- InAl₂C (space group P6₃/mmc), gallium replacing indium (GaIn), 1/8 substitution: r2SCAN+rVV10+SOC energy of substitution 0.0 eV
- (112̄0) MgCdZnSe₃ surface (space group P3m1), 4.2-Å-thick slab: TASK ionization potential 6.3 eV
- (100) MoCo₈ surface (space group I4/mmm), 14.9-Å-thick slab: MACE-MPA-0 (machine-learned potential) surface energy 2.7 J/m²
- (100) Ga₂BN₂P surface (space group Imm2), 8.0-Å-thick slab: HISS ionization potential 6.2 eV
- trigonal lithium potassium sulfate, zinc replacing lithium (ZnLi), 1/6 substitution: HSE06 theoretical widest gap in the density of states around EF 3.344 eV, theoretical energy separation between the highest filled and lowest empty states 2.042 eV, net magnetic moment of the simulation cell (spin only) 1 Bohr magnetons, maximum site-projected spin moment 0.184 Bohr magnetons
- BaH₂O₇Cl₂ (space group C2/c): r2SCAN0 theoretical widest gap in the density of states around EF 8.369 eV, theoretical energy separation between the highest filled and lowest empty states 8.369 eV
- (001) Ti₂NbIn surface (space group Cmcm), 7.1-Å-thick slab: AM05 theoretical E_gap 0.0 eV
- hexagonal magnesium diboride, bismuth replacing magnesium (BiMg), 1/8 substitution: PET-OMat-S (machine-learned potential) energy of substitution 3.6 eV
- Al₇P₂AsSb₄ (space group R3m), gallium replacing aluminum (GaAl) (site 3 of 7), 1/28 substitution: r2SCAN-L theoretical widest gap in the density of states around EF 0.630 eV, theoretical energy separation between the highest filled and lowest empty states 0.630 eV
- LaRh₂CoB (space group P4/mmm), neutral cobalt on the lanthanum site (CoLa), 30 atoms/cell: r2SCAN density of electronic states g(E) within roughly 0.4 eV on either side of the Fermi level 0.458 states/eV per atom, spin polarisation near the Fermi level -58.37 %, net magnetic moment of the simulation cell (spin only) 9.478 Bohr magnetons, maximum site-projected spin moment 2.382 Bohr magnetons
- Co₃Ni (space group I4/mmm): r2SCAN mean atomic volume 11 Å³ per atom
- SrNiSi2 (space group R-3m): r2SCAN+rVV10 E_f -0.6 eV atom⁻¹
- (100) Co₂PdSi₂ surface (space group P4/mbm), 6.6-Å-thick slab: r2SCAN electron work function 4.9 eV
- (110) Ba₂Sr₆Ca surface (space group C2/m), 10.8-Å-thick slab: PBEsol surface energy 0.5 J/m²
- TiRuSi (space group Pnma), Al substituting for Si, 1 in 8: r2SCAN a-axis length 6.133 Å, lattice constant b 4.041 Å, cell parameter along the c axis 7.056 Å, average distance from the dopant site to its 9 nearest neighbors 2.644 Å, relative change in mean atomic volume 1.028 %
- ZrNi2Sn (space group Fm-3m): r2SCAN a-axis length 6.265 Å, crystal density 8.839 g/cm^3, mean NN distance 2.713 Å, shortest interatomic contact 2.713 Å; vs lab value: a = 6.276 Å (diffraction), density 8.82 g/cm³ (MnCu2Al type (Heusler), X-ray density, X-ray powder diffraction)